Calculated properties

SevenNet-0 (machine-learned potential) run on Na2MgCuF6 in R3 finished: wavenumber of the lowest-lying optical phonon at the Brillouin zone centre (negative if imaginary) = -57.07 cm^-1
DFT-PBEsol run on Cu4In2Sn in R-3m, pressurized to 3 GPa finished: computed band-gap energy = 0.0 eV
DFT-r2SCAN run on ZrNi2Al5 in I4/mmm finished: atomic volume = 14 Å³ per atom
DFT-HSE06 run on Pb2CaB6O12 in R-3, (0001)-plane biaxial strain: -2.25% finished: computed band-gap energy = 5.5 eV
rev-vdW-DF2 run on LaZnGeI in R-3m finished: atomic volume = 29 Å³ per atom
WC run on rutile WO2 in P4_2/mnm finished: DOS within ~0.2 eV of E_F = 0.267 states/eV per atom
revTPSS run on Ne in Fm-3m, pressurized to 4.5 GPa (remark: doubtful) finished: hole eff. mass (directional harmonic avg.) = 3.673 mₑ
DFT (LDA) run on YIr2In in P63/mmc finished: DOS within ~0.2 eV of E_F = 1.040 states/eV per atom
DFT-r2SCAN run on In3Ga4AlAs8 in Pm, (010)-plane biaxial strain: -1% finished: unit cell dimension a = 6.721 Å, unit-cell edge length b = 4.139 Å, lattice parameter c = 14.11 Å, mass per unit volume = 5.287 g/cc, mean nearest-neighbour distance = 2.473 Å, min. In–1NN distance = 2.577 Å
DFT-PBEsol run on MgCd5ZnTe7 in R3m, +2% uniaxial strain along [11-20], other dimensions held finished: hole eff. mass (directional harmonic avg.) = 0.203 mₑ, strain energy = 2.277 meV atom⁻¹, σ (uniaxial, tension positive) = 1.234 GPa
DFT-PBEsol run on rocksalt ZrN finished: atomic volume = 12 Å³ per atom; vs expt.: volume 11.99 Å³/atom (diffraction)
DFT-PBEsol run on LaInS2 in R-3m, (0001)-plane biaxial strain: -1.5% finished: computed lowest direct band-gap energy E_dir = 1.607 eV
DFT (LDA) run on ZrRuMnAl in F-43m, +0.8% [001] uniaxial strain finished: DOS within ~0.2 eV of E_F = 1.089 states/eV per atom, average v_F = 1.866 10⁵ m/s, degree of spin polarisation around E_F = -83.20 %, largest atomic spin magnetic moment = 1.707 Bohr magnetons, strain energy = 0.535 meV atom⁻¹, σ (uniaxial, tension positive) = 1.514 GPa
AM05 run on Ni7Si in Fm-3m finished: net spin moment = 0.3 μB per atom
DFT-HSE06 run on LaYO3 in R-3, R-3 order with 56% unlike pairs finished: formation enthalpy = -3.6 eV atom⁻¹
Stillinger-Weber (force field) run on HgCdSTe in R3m, -1% biaxial strain in the (0001) plane finished: strain energy = 1.643 meV atom⁻¹, mean in-plane stress σ_∥ (positive = tensile) = -0.901 GPa
DFT (LDA) run on L12 TiPd3 (remark: doubtful: the average over energy may be far from the value at the Fermi level itself, and can even change the other way) finished: DOS within ~0.2 eV of E_F = 0.534 states/eV per atom, average v_F = 2.145 10⁵ m/s
DFT-r2SCAN run on Ca2CrVO6 in C2/m finished: mass per unit volume = 4.330 g/cc, mean nearest-neighbour distance = 1.973 Å, unit cell dimension a = 9.199 Å, unit-cell edge length b = 5.326 Å, lattice parameter c = 5.368 Å, β angle of the conventional unit cell = 125.5 °
MACE-MPA-0 (machine-learned potential) run on W3RuS4 in P-1 (remark: without LO-TO splitting) finished: highest-frequency Γ mode without LO–TO splitting = 372 cm^-1
DFT-r2SCAN run on monoclinic GaTe finished: hole eff. mass (directional harmonic avg.) = 0.374 mₑ; vs expt.: hole mass 1.34 m_e (monoclinic)
N12 run on CuAg3Au3In5 in P3m1 finished: formation enthalpy = 0.0 eV atom⁻¹
GW (G0W0@HSE06) run on CoCl3 in C2/m finished: computed lowest direct band-gap energy E_dir = 4.551 eV, median energy of optical transitions = 8.461 eV
MACE-MPA-0 (machine-learned potential) run on Sr4PdCu3 in Pmm2 finished: G_Hill = 16.77 GPa, VRH-averaged elastic modulus E = 41.96 GPa, ν (Hill average) = 0.251, longitudinal sound speed in the polycrystalline material = 3.281 km/s, transverse sound velocity v_t of the polycrystalline aggregate = 1.891 km/s, elastic Debye temperature θ_D = 204.3 K
DFT-r2SCAN run on MgV2O5 in Cmcm, -2.4% uniaxial strain along [001] finished: net spin moment = 0.2 μB per atom